When MoTi2N3 (P-3m1, trigonal) is calculated with r2SCAN, the average DOS within approximately ±0.2 eV of the Fermi level is 0.492 states/eV per atom. When ZnPb2Se3 (I4/mmm, tetragonal) is calculated with MACE-MPA-0 (machine-learned potential), the average volume per atom is 28.5 A^3/atom. When a sheet of In2SeS (+1.2% biaxial strain in its plane) is calculated with PBEsol (remark: doubtful), the CBM depth below vacuum is 4.66 eV. We ran r2SCAN on CaCO3 (Pnma, orthorhombic) (+2.4% biaxial strain in the (001) plane) and found that its strain energy per atom is 3.654 meV per atom and its average of the two in-plane principal stresses (tension taken as positive) is 2.077 GPa. When D03 W3Ta is calculated with LDA, the average DOS within approximately ±0.2 eV of the Fermi level is 0.384 states/eV per atom and the average Fermi velocity is 8.027 10⁵ m/s. We ran PBEsol on Ga2PdLi (Fm-3m, cubic) (+0.8% biaxial strain in the (001) plane) and found that its average DOS within approximately ±0.2 eV of the Fermi level is 0.229 states/eV per atom, its average Fermi velocity is 10.50 10⁵ m/s, its strain energy per atom is 0.421 meV per atom and its average of the two in-plane principal stresses (tension taken as positive) is 0.623 GPa. When stannite GaZn2CuS4 is calculated with PBEsol, the unit-cell edge length a is 5.320 Å, the length of lattice vector c is 10.59 Å, the mass per unit volume is 4.347 g/cm³, the nearest-neighbor distance averaged over all atoms is 2.287 Å, the shortest Ga–X distance (X in the first shell) is 2.291 Å and the longest Ga–X distance (X = first-shell neighbor) is 2.291 Å. Measurements on it find a = 5.363, c = 10.587 Å (299 K, diffraction). When Cs6AuCuO2 (P-6m2) (+1% biaxial strain in the (0001) plane, other dimensions held) is calculated with PBEsol, the nearest-neighbor distance averaged over all atoms is 2.993 Å, the shortest Cs–X distance (X in the first shell) is 2.764 Å and the longest Cs–X distance (X = first-shell neighbor) is 2.764 Å.